RPBE gives monoclinic ZrO2 [P2_1/c] a formation energy from the elements of -3.23 eV per atom. Measurements on it find a formation enthalpy of -258.1 kcal/mol (monoclinic).
r2SCANh gives Ru2VGe [Fm-3m] an a-axis lattice constant of 5.971 Å.
LC-ωPBE predicts that Ag5IO6 [R-3c] (geometry optimized with r2SCAN) has a calculated bandgap of 6.26 eV. In the lab, it shows a band gap of 1.4 eV (optical).
LAK predicts that alpha-MnMoO4 has a formation energy from the elements of -2.28 eV per atom. As measured, it has a formation enthalpy of -284.8 kcal/mol (298 K, solution calorimetry).
DFT-PBEsol gives rock-salt AgBr [Fm-3m] a calculated bandgap of 0.49 eV. In the lab, it shows a band gap of 2.7 eV (indirect).
DFT-PBEsol gives Ca2CuO3 [Immm] a bulk elastic modulus of 123 GPa.
r2SCANh predicts that SeCl4 [C2/c] has an a-axis lattice constant of 16.868 Å, a unit-cell parameter b of 10.068 Å, a c of 15.285 Å and an angle β between lattice vectors a and c of 116.80 °.
HSE06+D3 gives B2 YMg [Pm-3m] an a-axis lattice constant of 3.738 Å. In experiments on YMg (Pm-3m), a = 3.79 Å (CsCl type, 298 K).
revPBE predicts that GaCl3 [C2/m] (remark: it relaxed far from the starting structure) has a calculated direct band gap of 4.39 eV.
HSEsol predicts that enargite-type Cu3PS4 has a calculated bandgap of 2.40 eV.
vdW-DF3-opt2 gives hcp Tm a longitudinal sound speed c_l of 3.08 km s⁻¹, a shear sound velocity of 1.82 km s⁻¹ and a Debye temperature of 195 K. Experiment gives Tm (P63/mmc) a longitudinal speed of sound of 3.02 km/s, a transverse speed of sound of 1.77 km/s and a Debye temperature of 200 K (0 K, from elastic constants).
r2SCAN+D4 gives cubic KNbO3 a formation energy from the elements of -2.81 eV per atom. As measured, KNbO3 (orthorhombic perovskite, Amm2) has a formation enthalpy of -1336 kJ/mol (powder, 298 K, oxide melt solution calorimetry with thermochemical cycle).
B3LYP predicts that tetragonal Cd3P2 (geometry optimized with r2SCAN) has a calculated bandgap of 0.92 eV. In experiments on it, the band gap is 0.5 eV (bulk).
r2SCANh gives NaCl-type SmTe (4f electrons treated as valence) an a-axis lattice constant of 6.605 Å. Experimentally, SmTe (Fm-3m) has a = 6.595 Å.
r2SCAN+rVV10 gives honeycomb Na2IrO3 (remark: in its own antiferromagnetic order) a magnetic moment per atom of 0.00 μB/atom.
DFT-PBE predicts that bixbyite-type Tm2S3 has an a-axis lattice constant of 12.552 Å. Experiment gives it a = 12.449 Å (θ, Mn2O3 type).
BLYP predicts that Ba2CuTeO6 [C2/m] (remark: it relaxed far from the starting structure) has a calculated direct band gap of 0.80 eV.
BEEF-vdW gives Cu12Sb4S13 [I-43m] a G_iso of 13.0 GPa, an isotropic Young's modulus of 35.9 GPa, a polycrystalline Poisson's ratio ν of 0.375, an elastic tensor component C11 of 66.0 GPa, an elastic tensor component C12 of 38.9 GPa and an elastic tensor component C13 of 38.9 GPa. Experiment gives it a Young's modulus of 34 GPa (tetrahedrite) and a Poisson's ratio of 0.34 (tetrahedrite, synthetic).
LAK gives spinel HgCr2S4 (geometry optimized with r2SCAN) a calculated bandgap of 0.71 eV. Experiment gives it an optical gap of 1.4 eV (spinel, 298 K).
revPBE+D3 gives Be4Si2O7(OH)2 [Cmc21] a bulk elastic modulus of 70 GPa. Measurements on it find a bulk modulus of 72 GPa (bertrandite, high-pressure X-ray diffraction).
AM05 predicts that corundum-type Mg4Ta2O9 [P-3c1] has a V/N of 10.8 Å³ per atom. Experiment gives it a volume of 10.82 Å³/atom (diffraction).
rev-vdW-DF2 gives tetragonal LaC2 [I4/mmm] a formation energy from the elements of -0.24 eV per atom. When it is measured, the formation enthalpy is -17 kcal/mol (298 K).
HSE06+D3 gives YCl3 [C2/m] a V/N of 29.3 Å³ per atom. As measured, it has a volume of 31.05 Å³/atom (diffraction).
DFT-PBEsol gives AlSb [F-43m] a low-frequency dielectric constant of 13.2. In experiments on it, the static permittivity is 12.04.
DFT-HSE06 predicts that bcc W has an a-axis lattice constant of 3.163 Å. In experiments on it, a = 3.165 Å (cubic, 293 K, asymmetric X-ray film method).
SCAN predicts that KBH4 [P42/nmc] has a V/N of 11.8 Å³ per atom. As measured, it has a volume of 12.01 Å³/atom (diffraction).
PBE0 gives pseudobrookite MgTi2O5 a V/N of 11.3 Å³ per atom. In experiments on MgTi2O5 (Cmcm), the volume is 11.37 Å³/atom (diffraction).
PBE0 gives alpha-Fe2O3 [R-3c] an a-axis lattice constant of 5.028 Å and a c of 13.746 Å. Measurements on it find a = 5.035, c = 13.72 Å (corundum).
PBE0 predicts that VCl3 [R-3] has a μ_spin(V) of 1.75 μ_B.
HSE06+D3 gives Tl2TeBr6 [P4/mnc] (remark: D3 may have made this false) a formation energy from the elements of -0.65 eV per atom.
PBE0 gives famatinite-type Cu3SbSe4 an elastic tensor component C33 of 82.3 GPa, an elastic tensor component C44 of 36.3 GPa and an elastic tensor component C66 of 36.3 GPa.
r2SCANh predicts that Li2CdGeS4 [Pmn2_1] (geometry optimized with r2SCAN) has a calculated direct band gap of 3.46 eV. As measured, it has an optical gap of 3.1 eV (diffuse-reflectance spectroscopy).